r²SCAN run on cubic Ca₃Ni₄Si₄ in No. 217 finished: unscreened Drude ħω_p = 3.12 eV, lowest-energy plasmon = 15.74 eV, −Re(ε)/Im(ε) at a wavelength of 633 nm = 0.08, total solar absorptance of an opaque surface = 49 %, luminous transmittance T_lum for a 10 nm thin film = 29 %, interband ε2 averaged over 800–2500 nm = 19
r²SCAN run on trigonal Ti₃Ni₄Zn₂ in No. 164 finished: volume-normalised absorption cross-section of a small spherical particle in water over 400–700 nm = 11 μm²/μm³, volume-normalised absorption cross-section of a small spherical particle in water over 700–1350 nm = 5.5 μm²/μm³
r²SCAN run on Ti5Mn in P4/mmm finished: 3d-projected local density of states at the Fermi level per eV per titanium atom = 0.93, 3d-projected local density of states at the Fermi level per eV per manganese atom = 0.41
r²SCAN run on D03 triiron aluminide finished: Fe–Al nearest-neighbor distance = 2.50 Å, Fe–Fe nearest-neighbor distance = 2.50 Å
r²SCAN run on rhombohedral Ca₂Ni₁₆Zn in No. 160 finished: Ni–Ni nearest-neighbor distance = 2.35 Å, Ni–Zn nearest-neighbor distance = 2.36 Å, Ca–Ni nearest-neighbor distance = 2.93 Å
r²SCAN run on tetragonal Ba₂Au₄In₃Ga in No. 115 finished: n(In 5p) per atom summed over filled states = 2.4, occupied In 5p band center relative to the Fermi level = -2.70 eV, n(Ga 4s) per atom summed over filled states = 1.5, occupied Ga 4s band center relative to the Fermi level = -5.78 eV, n(Ga 4p) per atom summed over filled states = 2.4, occupied Ga 4p band center relative to the Fermi level = -2.60 eV
r²SCAN+rVV10 run on monoclinic LiVP₂Se₆ in No. 5 finished: formation energy from the elements = -0.59 eV per atom
r²SCAN+rVV10 run on orthorhombic Rb₂InP in No. 38 finished: average QTAIM charge of Rb = 0.71 e, average QTAIM charge of In = -0.06 e, average QTAIM charge of P = -1.36 e
r²SCAN+rVV10 run on monoclinic Ag₅GeTe₆ in No. 12 finished: 4d-projected local density of states at the Fermi level per eV per silver atom = 0.15, 4s-projected local density of states at the Fermi level per eV per germanium atom = 0.18, 4p-projected local density of states at the Fermi level per eV per germanium atom = 0.14, 5s-projected local density of states at the Fermi level per eV per tellurium atom = 0.015, 5p-projected local density of states at the Fermi level per eV per tellurium atom = 0.73
r²SCAN run on Nb14VGa in P4/mmm finished: n(Ga 4p) per atom summed over filled states = 2.3, occupied Ga 4p band center relative to the Fermi level = -2.71 eV
r²SCAN run on orthorhombic Pr₂Ga in No. 62 finished: cell volume per atom = 28.9 Å^3/atom; vs observed: volume = 28.10 Å³/atom (diffraction)
r²SCAN+U run on BaAc2Mn2O7 in I4/mmm finished: spin polarisation of the current = 100 %
r²SCAN+U run on monoclinic BiMgFeO₅ in No. 14 finished: cell volume per atom = 13.4 Å^3/atom
r²SCAN run on tetragonal Ti₄Pt₅Zn in No. 123 (remark: metallic, and in good metals electrons carry most of the heat) finished: K/μ = 2.16, P-wave velocity VP = 4.98 km s⁻¹, transverse speed of sound = 2.67 km s⁻¹, Debye sound velocity vD = 2.98 km s⁻¹, ΘD = 358 K, κph,min = 0.94 W/(m K)
r²SCAN + spin-orbit coupling run on orthorhombic RaCa₂(CO₃)₂F₂ in No. 63 finished: r2SCAN Eg w/ SOC = 5.48 eV
r²SCAN run on monoclinic Sr₂Pd₃Sn₂ in No. 12 finished: density of states at the Fermi level = 0.30 per eV per atom
r²SCAN run on hexagonal PtAl₆Ge₂ in No. 189 finished: bulk modulus B0 = 94 GPa
r²SCAN run on cubic Ba₂LaVO₆ in No. 225 finished: energy above the hull (EAH) = 157 meV/atom, cohesive energy (E_coh) = 6.06 eV per atom, theoretical density = 6.11 g/cm3
HSE run on Na4Co3PaO8 in C2/m finished: calculated bandgap = 2.26 eV
r²SCAN+rVV10 run on monoclinic SrTeS₂ in No. 15 finished: slope of Eg versus pressure = -27.3 meV/GPa, calculated derivative of the band gap with respect to ln V = 0.73 eV, calculated slope of the minimum direct gap vs. ln(V/V0) = -0.16 eV, incompressibility K = 26.8 GPa
r²SCAN run on HoMn12 in I-4m2 finished: optical reflectivity R at 450 nm = 46 %, optical reflectivity R at 550 nm = 46 %, optical reflectivity R at 633 nm = 49 %, optical reflectivity R at 650 nm = 50 %
r²SCAN run on tetragonal LaIr₂Ge in No. 141 finished: CIE 1976 lightness = 77, a* value = -1, CIELAB b* (+ yellow, − blue) = 1, C* = 1
HSE run on (NH4)2InF5 in C2/c finished: calculated bandgap = 7.27 eV
r²SCAN run on orthorhombic Zr₄RhAg in No. 65 finished: unscreened Drude ħω_p = 3.43 eV, smallest eigenvalue of the unscreened plasma frequency tensor = 3.33 eV, lowest-energy plasmon = 14.78 eV, −Re(ε)/Im(ε) at a wavelength of 633 nm = 0.16, total solar absorptance of an opaque surface = 38 %, luminous transmittance T_lum for a 10 nm thin film = 18 %